First-principles data

HfZrNi2Cu2Al2 (space group P3m1), 1 + 1 superlattice by DFT-PBEsol => volume 14.5 Å³/atom
Co2SiGe (space group C2/m), 2 + 2 superlattice by DFT-HSE06 => volume 11.9 Å³/atom
CrIrCo (space group P2₁/m) by MACE-MPA-0 (machine-learned potential) => volume 12.1 Å³/atom
tricopper silicide (Cu₃Si) (space group Pmmn) by DFT-r2SCAN => volume 11.7 Å³/atom
Pd₂Pt₂NiCu₃ (space group P4mm), 1:1 superlattice by DFT-PBEsol => volume 13.0 Å³/atom
TaVPd (space group P4mm), 1 + 1 superlattice by DFT-PBEsol => volume 15.1 Å³/atom
WMoAsPBr₂ (space group P3m1), 2:2 superlattice by SevenNet-0+D3(BJ) (machine-learned potential) (remark: doubtful: it relaxed to a cell whose proportions differ from the given one's by over 8%) => volume 20.5 Å³/atom
NbFeNi₂ (space group P4/mmm) by PET-OMat-S (machine-learned potential) => volume 12.4 Å³/atom
WNi₃ (space group P4/mmm) by DFT-r2SCAN => volume 11.8 Å³/atom
ordered Ta₀.₅Nb₀.₅MoC (space group P3m1) by DFT-r2SCAN => volume 13.2 Å³/atom
Cr3Si-type Nb₃Sb by DFT-HSE06 => volume 18.1 Å³/atom; vs measured: volume = 18.24 Å³/atom (diffraction)
ZrSnGe₂O₈ (space group Cmmm), 2:2 superlattice by rigid-ion Morse (force field) => volume 10.9 Å³/atom
Pt₂Ag (space group P-3m1) by BLYP => volume 17.1 Å³/atom
Ta3FeNi (space group Cmme), 2 + 2 superlattice by DFT-r2SCAN => volume 15.3 Å³/atom
ordered Na₀.₅Li₀.₅TiS₂ (space group P2₁/m), 2:2 superlattice by SevenNet-l3i5 (machine-learned potential) => volume 17.3 Å³/atom
PdCuTe₄ (space group P2/m) by DFT-PBEsol => volume 23.3 Å³/atom